Calculated properties

formula & symmetry & system & method & V/N [Å3/atom] & experiment \\
\hline
MgNi2Ge2 & I4/mmm & - & PBE & 15.7 & - \\
HfAl2 & Cmmm & - & PBEsol & 17.3 & - \\
monoclinic Br1 Cl2 Ge1 Rb1 & P2$_{1}$/m, no. 11 & - & r2SCAN+rVV10 & 30.7 & - \\
monoclinic In6 Se5 Te4 & Cm, no. 8 & - & PBE & 33.3 & - \\
Tl2Be5S6 & P-4m2 & - & r²SCAN & 18.0 & - \\
orthorhombic Ga1 Li1 Sn2 & Imma, no. 74 & - & r2SCAN+rVV10 & 24.5 & - \\
orthorhombic Ga1 Pd1 Rh1 & Pnma, no. 62 & - & r²SCAN & 14.1 & - \\
OII-HfO$_{2}$ & - & - & r²SCAN & 9.9 & HfO2 (P21/c): volume 11.53 Å³/atom (diffraction) \\
tetragonal As2 Cd2 K1 & I4/mmm, no. 139 & - & r²SCAN & 25.6 & - \\
monoclinic Al4 Ga2 O9 & C2/c, no. 15 & - & r²SCAN & 8.9 & - \\
CsLiCrO4 & F-43m & - & r²SCAN & 19.1 & - \\
trigonal B2 Hf3 N3 Sc1 & P3m1, no. 156 & - & r²SCAN & 11.0 & - \\
B3 ZnO & - & - & r²SCAN & 11.8 & ZnO (P63mc): volume 11.90 Å³/atom (298 K, diffraction) \\
Ga2SeS & P63mc & - & rev-vdW-DF2 & 23.5 & - \\
rhombohedral Br2 Ca2 P2 Th1 & R-3m, no. 166 & - & r2SCAN+rVV10 & 28.2 & - \\
orthorhombic La3 Pt1 & Cmcm, no. 63 & - & r²SCAN & 31.8 & - \\
tetragonal Al1 Ir1 Li1 Mg1 & P4/nmm, no. 129 & - & r²SCAN & 14.6 & - \\
monoclinic Mo1 N1 O2 Rb1 & Cm, no. 8 & - & r²SCAN & 16.3 & - \\
BaMo$_{6}$S$_{8}$ Chevrel phase & - & - & PBEsol & 18.8 & volume 19.54 Å³/atom (177 K, diffraction) \\
tetragonal As2 Fe2 Na1 & I4/mmm, no. 139 & ISPIN = 1 & r²SCAN & 16.1 & - \\
cubic Al1 Ge1 Pd1 & F-43m, no. 216 & - & r²SCAN & 17.2 & - \\
KNbS3 & Cmc21 & - & r²SCAN & 27.9 & - \\
tetragonal Au2 Ba5 O8 & I4/mmm, no. 139 & - & r²SCAN & 17.5 & - \\
MnCu2P2 & P-4m2 & - & r²SCAN & 16.1 & - \\